First-principles data

We ran DFT (LDA) on the (110) surface of RbAlO2 (I-42d) (15.8 Å film) (remark: doubtful: it includes the strain energy of another functional's geometry) and found that its surface energy is 1.34 J/m2.

In the lab, AlN (P63mc) shows a volume of 10.43 Å³/atom (diffraction). We ran LAK on B1 AlN and found that its volume is 8.2 Å³/atom.

We ran DFT-r2SCAN on NiSnBi (R-3m, rhombohedral) and found that its formation energy is -0.04 eV/atom.

We ran DFT-r2SCAN on the (101) surface of VSn2 (I4/mcm) (10.3 Å film) and found that its surface energy is 0.93 J/m2.

When L12 Au3Cu is calculated with SG4, the density of states within about 0.4 eV of the Fermi level is 0.298 states/eV per atom.

When the (110) surface of VMnRuZn (F-43m) (4.2 Å film) is calculated with DFT-PBEsol (remark: doubtful), the density of states within about 0.2 eV of the Fermi level is 0.778 states/eV per atom, the spin polarisation near the Fermi level is -35.58 % and the largest spin moment on one atom is 2.973 μB.

When the (001) surface of TaRhP (Pnma) (3.6 Å film) is calculated with r2SCAN+D3(BJ)-ATM, the density of states within about 0.2 eV of the Fermi level is 0.761 states/eV per atom.

When Ta8Nb3 (C2/m, monoclinic) is calculated with DFT-r2SCAN, the lattice constant a is 15.50 Å, the lattice constant b is 4.664 Å, the lattice constant c is 5.490 Å, the density is 14.45 g/cm³, the mean distance to the nearest neighbour is 2.838 Å and the β of the conventional cell is 90.13 °.

We ran rev-vdW-DF2 on ZrGe3S2Se6 (P1, triclinic) and found that its density of states within about 0.4 eV of the Fermi level is 0.379 states/eV per atom.

When a (110)-oriented Cs2AgGaCl6 surface (Fm-3m, cubic) (10.8 Å thick) is calculated with DFT (LDA), the electron affinity is 5.14 eV.

We ran DFT-PBEsol on a neutral Ti vacancy (next to 6 C) in Ti4C3O (R-3m) (32-atom cell, from the pure elements) and found that its formation energy is 7.49 eV.

When a neutral Sr vacancy (8-fold site) in Sr2Au2Al (C2/m) (30-atom cell, from the pure elements) is calculated with DFT-PBEsol, the formation energy is 1.84 eV.